Calculated properties

When Ta incorporated on the vanadium sublattice (Ta_V) in L10 VIr [#123] (sublattice concentration 1/16) is calculated with LDA, the D(E) averaged from about 0.4 eV below to about 0.4 eV above E_F is 1.050 states/eV per atom.
We ran PBEsol on La1 O2 S1 Sc1 [#63] and found that its atomic volume is 17 A^3/atom.
When ZrF4 [Ccce] is calculated with r2SCAN+D3(BJ)-ATM, the atomic volume is 12 A^3/atom. Measurements on ZrF4 (P42/m) find a volume of 12.04 Å³/atom (293 K, diffraction).
When As1 P1 Sc1 Ti3 [#38] is calculated with PET-OMAD-S (machine-learned potential), the ΔE_f is -1.1 eV/atom.